Computed values

rhombohedral In$_{2}$Al$_{3}$As$_{3}$P$_{2}$ (#160), +0.5% biaxial strain parallel to (0001) by PBEsol → average volume per atom 24 Å^3/atom
Ta2W3Ti2 (R-3m) by r2SCAN → average volume per atom 17 Å^3/atom
cubic WCo$_{2}$ (#227) by r²SCAN+rVV10 → average volume per atom 12 Å^3/atom
rhombohedral InGaZnO$_{4}$ (#160), +0.5% biaxial strain parallel to (10$\bar{1}$0) by r2SCAN → average volume per atom 12 Å^3/atom
SrAg2Al3 (P6/mmm) by HSE06 → average volume per atom 20 Å^3/atom
monoclinic Ta$_{2}$WO$_{8}$ (#8), +2.25% biaxial strain parallel to (001) by HISS → average volume per atom 14 Å^3/atom
tetragonal LaAuGa$_{6}$ (#123), under an applied pressure of 20 GPa by PET-OMAD-S (machine-learned potential) → average volume per atom 16 Å^3/atom
tetragonal ScAl$_{2}$N$_{3}$ (#119), uniaxial [001] strain of -1% by WC → average volume per atom 12 Å^3/atom
LaCu2Ga3 (P6/mmm), -0.8% biaxial strain in the (10-10) plane by PET-OMat-S (machine-learned potential) → average volume per atom 18 Å^3/atom
monoclinic SrTiO$_{3}$ (#11) by r2SCAN → average volume per atom 16 Å^3/atom [experimental value: SrTiO3 (Pm-3m): volume = 11.85 Å³/atom (diffraction)]
orthorhombic SnSSe (#24) by PBEsol → average volume per atom 29 Å^3/atom
rhombohedral SbSeBr (#160) by HSE06+D3(BJ) → average volume per atom 29 Å^3/atom
tetragonal YPd$_{6}$Sb (#123) by MACE-MPA-0 (machine-learned potential) → average volume per atom 17 Å^3/atom
BC8 Si, uniaxial [111] strain of +2.4% by Stillinger-Weber (force field) → average volume per atom 18 Å^3/atom [experimental value: unstrained Si (Ia-3): volume = 18.26 Å³/atom (diffraction)]
trigonal Hf$_{2}$TiPt$_{9}$ (#164), -2.25% biaxial strain parallel to (0001) by MS-B86bl → average volume per atom 15 Å^3/atom
Cu2Ag (P4/nmm) by PET-OMat-S (machine-learned potential) → average volume per atom 14 Å^3/atom
triclinic BaAlGaO$_{4}$ (#1) by PBEsol → average volume per atom 15 Å^3/atom
tetragonal PtSe (#131) by PBEsol → average volume per atom 21 Å^3/atom
orthorhombic ZrTiTa$_{2}$Mo$_{6}$ (#38) by PBEsol → average volume per atom 16 Å^3/atom
Ag3AlB8 (P6/mmm) by LDA → average volume per atom 10 Å^3/atom
cubic Ra$_{2}$LaAsO$_{6}$ (#225) by PBEsol → average volume per atom 15 Å^3/atom
tetragonal VGe$_{2}$W$_{3}$ (#123) by r²SCAN+SOC → average volume per atom 15 Å^3/atom
cubic YZrIn$_{2}$ (#225) by SevenNet-l3i5 (machine-learned potential) → average volume per atom 24 Å^3/atom
tetragonal In$_{2}$CdF$_{4}$ (#139) by LDA → average volume per atom 16 Å^3/atom
triclinic TaNbMo$_{8}$ (#2) by BEEF-vdW → average volume per atom 16 Å^3/atom
tetragonal VNi$_{6}$Bi (#123), -2% biaxial strain parallel to (001) by N12 → average volume per atom 12 Å^3/atom
LaCu (R-3m) by rSCAN → average volume per atom 26 Å^3/atom
tetragonal HfCoNiSi$_{2}$ (#119) by PBEsol → average volume per atom 13 Å^3/atom
In2NAs (P3m1), +1.5% biaxial strain in the (10-10) plane by PET-MAD-S 1.6 (machine-learned potential) → average volume per atom 22 Å^3/atom
cubic Zr$_{3}$GeO$_{8}$ (#215) by HSE06 → average volume per atom 11 Å^3/atom [experimental value: Zr3GeO8 (I-42m): volume = 10.91 Å³/atom (diffraction)]
tetragonal Ag$_{2}$ZnPbTe$_{4}$ (#121), under an applied pressure of 3 GPa by optPBE-vdW → average volume per atom 32 Å^3/atom
NiPtF6 (R-3) by HSEsol → average volume per atom 12 Å^3/atom [experimental value: volume = 12.00 Å³/atom (diffraction)]